SrCrO$_{2}$ (space group Amm2, no. 38) by r2SCAN+U → average volume per atom 14.3 Å^3/atom
Pt$_{6}$S$_{5}$Br$_{2}$ (space group Imm2, no. 44) by HSE06+D3 → average volume per atom 19.6 Å^3/atom
silica sodalite (SiO2) (space group Im-3m) by DFT (r2SCAN) → average volume per atom 19.8 Å^3/atom [observed: SiO2 (P3121): volume = 12.58 Å³/atom (diffraction)]
MgPd9TlPb (space group I4mm) by DFT (r2SCAN) → average volume per atom 16.2 Å^3/atom
Co2TiGa (space group Fm-3m) by DFT (PBE) → average volume per atom 12.4 Å^3/atom [observed: volume = 12.50 Å³/atom (diffraction)]
SrAlSi (space group P-6m2) by DFT (PBE) → average volume per atom 24.9 Å^3/atom
CaMnC (space group P42/mmc) by DFT (r2SCAN) → average volume per atom 17.3 Å^3/atom
Ta$_{3}$NbB$_{4}$S$_{2}$ (space group P3m1, no. 156) by r2SCAN+rVV10 → average volume per atom 13.2 Å^3/atom
monoclinic TaNi$_{3}$ by DFT (PBE) → average volume per atom 12.4 Å^3/atom [observed: TaNi3 (Pmmn): volume = 12.34 Å³/atom (diffraction)]
Sr$_{2}$HfGeO$_{6}$ (space group P6$_{3}$/mmc, no. 194) by r2SCAN+rVV10 → average volume per atom 12.8 Å^3/atom
Sr$_{3}$Si$_{2}$As$_{4}$ (space group C2/c, no. 15) by DFT (PBE) → average volume per atom 27.5 Å^3/atom [observed: volume = 26.78 Å³/atom (diffraction)]
CsVBr$_{3}$ (space group P6$_{3}$/mmc, no. 194) by DFT (PBE) → average volume per atom 33.2 Å^3/atom [observed: volume = 31.36 Å³/atom (diffraction)]
Zr$_{4}$PtSi$_{4}$ (space group C2/m, no. 12) by DFT (r2SCAN) → average volume per atom 17.4 Å^3/atom
cubic Cs2ThBr6 (cesium thorium bromide) (space group Fm-3m) by r2SCAN+rVV10 → average volume per atom 38.2 Å^3/atom
CsIF6 (space group Cmcm) by DFT (PBE) → average volume per atom 37.5 Å^3/atom
NaSr2GdTe4 (space group R-3m) by DFT (r2SCAN) → average volume per atom 35.8 Å^3/atom